Calculated properties

Cs2GeCl5Br [I4mm], +1.6% uniaxial strain along [110], other dimensions held | HISS (remark: without LO-TO splitting) | highest phonon wavenumber at q = 0 (without LO–TO splitting): 320 cm⁻¹
LiLuOS [P4/nmm] | PET-MAD-S 1.6+D3(BJ) (machine-learned potential) | G_Hill: 40.24 GPa | aggregate Young's modulus Y (VRH): 102.7 GPa | elastic tensor component C11: 190.9 GPa | elastic tensor component C12: 36.45 GPa | elastic tensor component C13: 28.72 GPa | elastic tensor component C33: 132.0 GPa
PbZn3S2Te2 [R3m], in the unit cell of CdZn3S2Te2 | vdW-DF-cx | calculated energy band gap: 0.64 eV
SrCuSF [P4/nmm] | PET-OMAD-S (machine-learned potential) | mean atomic volume: 16.2 Å³ per atom; vs expt.: volume = 16.94 Å³/atom (diffraction)
Zr2NbAg [P4/mmm] | MACE-MPA-0 (machine-learned potential) | formation energy: -0.05 eV/atom
Hf4O [Pm-3m] | MACE-MPA-0 (machine-learned potential) (remark: without LO-TO splitting) | highest phonon wavenumber at q = 0 (without LO–TO splitting): 367 cm⁻¹
Pt2Mo-type VNi2 [Immm], biaxial ε∥ = -0.8%, (010) plane | AM05 | mean density of states in a window of roughly ±0.2 eV centred on EF: 0.854 states/eV per atom | average Fermi velocity: 3.550 10⁵ m/s
AgNaSn2F6 [R3] | hybrid DFT (HSE06) | lowest zone-centre optic mode frequency (negative when imaginary): 58.43 cm⁻¹
EuC2 [I4/mmm], biaxial ε∥ = +3%, (001) plane | PBEsol+U+SOC (remark: doubtful: the result may owe much to the strain of another method's geometry) | mean density of states in a window of roughly ±0.2 eV centred on EF: 0.592 states/eV per atom | maximum atom-resolved spin moment: 6.567 Bohr magnetons
Sr2CaBN3 [P4/mmm] | MACE-MPA-0 (machine-learned potential) | G_Hill: 28.56 GPa | aggregate Young's modulus Y (VRH): 76.03 GPa | elastic tensor component C11: 138.9 GPa | elastic tensor component C12: 38.52 GPa | elastic tensor component C13: 53.37 GPa | elastic tensor component C33: 107.9 GPa
InGaAl3P5 [R3m] | DFT-PBEsol (remark: doubtful) | orientationally averaged electronic relative permittivity εr,∞: 9.236 | lattice thermal conductivity at 300 K, averaged over x, y and z: 29.50 W/m-K | lattice contribution to the thermal conductivity normal to the c axis at 300 K: 37.60 W/m-K | κL,c(300 K): 13.30 W/m-K | direction-averaged lattice contribution to the thermal conductivity at 300 K with every element isotopically pure: 29.91 W/m-K | long-wavelength index of refraction (isotropic average): 3.039
CdGa2Te2Se2 [C2] | SevenNet-l3i5 (machine-learned potential) | mean atomic volume: 30.6 Å³ per atom
HfZrTi2Nb2N6 [Amm2] | hybrid DFT (HSE06) | mean atomic volume: 10.7 Å³ per atom
Sc2PbSnO6 [R3], biaxial ε∥ = +2%, (0001) plane | hybrid DFT (HSE06) (remark: without LO-TO splitting) | highest phonon wavenumber at q = 0 (without LO–TO splitting): 644 cm⁻¹
CaTi2Ga4 [I4/mmm] | DFT (r2SCAN) | mean atomic volume: 17.7 Å³ per atom
BaPbS2 [Pm] | DFT-PBEsol (remark: doubtful) | orientationally averaged electronic relative permittivity εr,∞: 8.467 | lattice thermal conductivity at 300 K, averaged over x, y and z: 1.709 W/m-K | direction-averaged lattice contribution to the thermal conductivity at 300 K with every element isotopically pure: 1.714 W/m-K | long-wavelength index of refraction (isotropic average): 2.910